compound  space group  case  method  remark  static dielectric constant  measured
TiSiC2  P63mc  -  PBEsol  doubtful  19.5  -
BaNCSCl  P2_1/m, monoclinic  -  PBE  -  8.1  -
SiC3  P-4m2, tetragonal  +1.5% biaxial strain in the (001) plane  PBEsol  -  8.8  -
GaP  F-43m  on the lattice of GaAs  PBE  doubtful  17.5  unstrained GaP (F-43m): static permittivity 10.7
CdHgZn2S4  P3m1, trigonal  -3% biaxial strain in the (0001) plane  PBE  doubtful  12.1  -
ScZnInO4  R3m, rhombohedral  -  PBEsol  -  13.6  -
Ge3Si3N8  P-6  +2.4% biaxial strain in the (0001) plane  PBEsol  -  9.3  -
Na2H6SeSO10  P1, triclinic  -  r2SCAN  -  4.9  -
GaAlN2  P3m1  -1.5% uniaxial strain along [11-20]  LDA  -  9.0  -
HfSnTi2O8  P2, monoclinic  -  PBEsol  -  19.4  -
3C-SiC  F-43m, cubic  at 7.5 GPa  PW91  -  10.1  SiC (3C, F-43m) at ambient pressure: static permittivity 9.7 (300 K)
Ga2PAs  P3m1, trigonal  -  PBE  doubtful  14.5  -
LiHgAs3O6  R3, rhombohedral  -  PBEsol  -  10.3  -
LaYO3  P3m1  -1.2% biaxial strain in the (0001) plane  PBE  -  23.1  LaYO3 (Pnma): static permittivity 29 (film, La2O3 and Y2O3 combined 1:1)
HCdOCl  P6_3mc, hexagonal  -  PBE  -  8.3  -
SiTe2  I-42d  -  PBEsol  doubtful  12.4  -
cubic HfO2  Fm-3m, cubic  -  PBEsol  -  33.8  static permittivity 22 (single crystal, 298 K, stabilized with 15% yttria)
ZnO  P42/mnm  +2% uniaxial strain along [001]  PBE  doubtful  10.5  unstrained ZnO (wurtzite, P63mc): static permittivity 8.5 (averaged)
wurtzite ZnTe  P6_3mc, hexagonal  -  PBEsol  doubtful  11.0  ZnTe (zincblende, F-43m): static permittivity 10.4
alpha-quartz GeO2  P3221  +1.5% uniaxial strain along [1-100], other dimensions held  PBEsol  -  6.3  unstrained GeO2 (P42/mnm): static permittivity 14.5 (single crystal, in the basal plane, infrared reflectance)
zincblende ZnS  F-43m, cubic  +1.5% uniaxial strain along [111]  PBEsol  -  9.1  unstrained ZnS (cubic, F-43m): static permittivity 8.4
ScTaO4  P-1, triclinic  +1.5% uniaxial strain along [100], other dimensions held  PBEsol  -  20.8  -
HfZrTi2O8  Cm, monoclinic  -3% uniaxial strain along [010], other dimensions held  PBEsol  -  17.8  -
otavite (CdCO3)  -  -  r2SCAN  -  9.8  -